Computed values

DFT (r2SCAN) run on B₂Fe₅Si (I4/mcm, no. 140), uniaxial [100] strain of +0.8% finished: density of states within about 0.4 eV of the Fermi energy = 0.541 states/eV per atom, spin polarisation in the vicinity of the Fermi level = -41.49 %, max. atomic spin moment m_s = 2.593 Bohr magnetons, E(ε) − E(0) = 0.537 meV/atom, stress along the uniaxial loading direction (positive for tension) = 2.096 GPa
hybrid DFT (HSE06) run on ordered GeSe₀.₅Te₀.₅, 2D slab, in-plane strain: +0.75%, biaxial finished: calculated bandgap energy = 1.39 eV
DFT (r2SCAN) run on CoCu₂Mo (P4/mmm, no. 123) (remark: doubtful: it relaxed to a cell whose proportions differ from the given one's by over 8%) finished: net spin moment = 0.83 Bohr magnetons per atom
DFT (LDA) run on AgAu₅P (P4/mmm, no. 123) finished: formation enthalpy = 0.06 eV atom⁻¹
MACE-MPA-0 (machine-learned potential) run on GdHS (P-6m2, no. 187) finished: shear modulus (VRH average) = 64.83 GPa, Young's modulus E in the Hill approximation = 155.2 GPa, elastic constant C11 = 178.6 GPa, elastic constant C12 = 51.46 GPa, elastic constant C13 = 28.44 GPa, elastic constant C33 = 193.9 GPa
DFT-PBEsol run on In₃Pd₄Sb (Cmmm, no. 65) finished: atomic volume = 19.2 Å³ per atom
DFT (LDA) run on Al₂Br₃P₃Si₂, 2D slab finished: calculated bandgap energy = 2.34 eV
r²SCAN+rVV10 run on AgCrP₂S₆ (silver chromium thiophosphate) (P2/c, no. 13) (remark: not the ground state) finished: atomic volume = 20.3 Å³ per atom; vs measured: volume = 20.32 Å³/atom (diffraction)
SevenNet-0 (machine-learned potential) run on LiLuRhSb (F-43m, no. 216), in the unit cell of LiScRhSb finished: incompressibility = 151 GPa
PET-OMat-S (machine-learned potential) run on Hf2CuCo3 (P63/mmc) (remark: without LO-TO splitting) finished: highest-frequency Γ mode without LO–TO splitting = 302 cm⁻¹
SevenNet-l3i5 (machine-learned potential) run on Fe₄MnV₅ (P4/mmm, no. 123) finished: wavenumber of the lowest-lying optical phonon at the Brillouin zone centre (negative if imaginary) = 34.79 cm⁻¹
DFT (r2SCAN) run on N₃Zr₄ (R3m, no. 160), +1.6% (0001) biaxial strain, out-of-plane dimension fixed finished: average distance from each atom to its closest neighbor = 2.292 Å, shortest Zr nearest-neighbour distance = 2.252 Å, longest center-to-vertex distance in the Zr coordination polyhedron = 2.366 Å
WC run on Ga₃GeNi₄ (R3, no. 146) finished: density of states within about 0.2 eV of the Fermi energy = 0.250 states/eV per atom
rev-vdW-DF2 run on Li₄O₅U (I4/m, no. 87), +0.75% isotropic strain within the (001) plane finished: E(ε) − E(0) = 0.353 meV/atom, ⟨σ_∥⟩ (tension positive) = 1.143 GPa
DFT (r2SCAN) run on Co₆RhRu (Pmm2, no. 25), +1% isotropic strain within the (001) plane finished: density of states within about 0.2 eV of the Fermi energy = 0.959 states/eV per atom, spin polarisation in the vicinity of the Fermi level = -33.78 %, max. atomic spin moment m_s = 1.911 Bohr magnetons
DFT-PBEsol run on Ni7Ge2Si2 (P3m1), at 3 GPa finished: density of states within about 0.4 eV of the Fermi energy = 0.505 states/eV per atom
optB86b-vdW run on WB2 (R-3m) finished: atomic volume = 9.6 Å³ per atom; vs measured: WB2 (P6/mmm): volume = 8.03 Å³/atom (diffraction)
DFT (r2SCAN) run on Ta2Ge (I4/mmm), on the lattice of Ta2Sn finished: Debye temperature Θ_D from the average sound velocity = 286.5 K
PBEsol+D3(BJ) run on CS₂ (carbon bisulfide) (P4₂/mnm, no. 136), at 0.5 GPa finished: elastic constant C33 = 17.12 GPa, elastic constant C44 = 5.48 GPa, Hill-averaged Poisson ratio = 0.379
DFT (r2SCAN) run on CaCo₂Sn₂ (I4/mmm, no. 139) finished: crystal density = 6.656 g/cm³, average distance from each atom to its closest neighbor = 2.646 Å, cell parameter a = 4.203 Å, lattice parameter c = 11.17 Å, avg. NN distance at the Sn site (4 neighbors) = 2.478 Å
DFT (LDA) run on ordered Cs₁.₅Rb₀.₅S (P-4m2, no. 115) finished: atomic volume = 39.5 Å³ per atom
SevenNet-l3i5 (machine-learned potential) run on Cu₂Mn (P2₁/m, no. 11) (remark: doubtful: it relaxed to a cell whose proportions differ from the given one's by over 8%) finished: Debye temperature Θ_D from the average sound velocity = 297.0 K
SG4 run on Cd2Sn2AsSb3 (C2) finished: formation enthalpy = 0.03 eV atom⁻¹
hybrid DFT (HSE06) run on ordered Cu₂CdSn₀.₅Si₀.₅SSe₃ (Cm, no. 8), +3% strain along the [001] axis, no transverse cell relaxation finished: calculated bandgap energy = 1.12 eV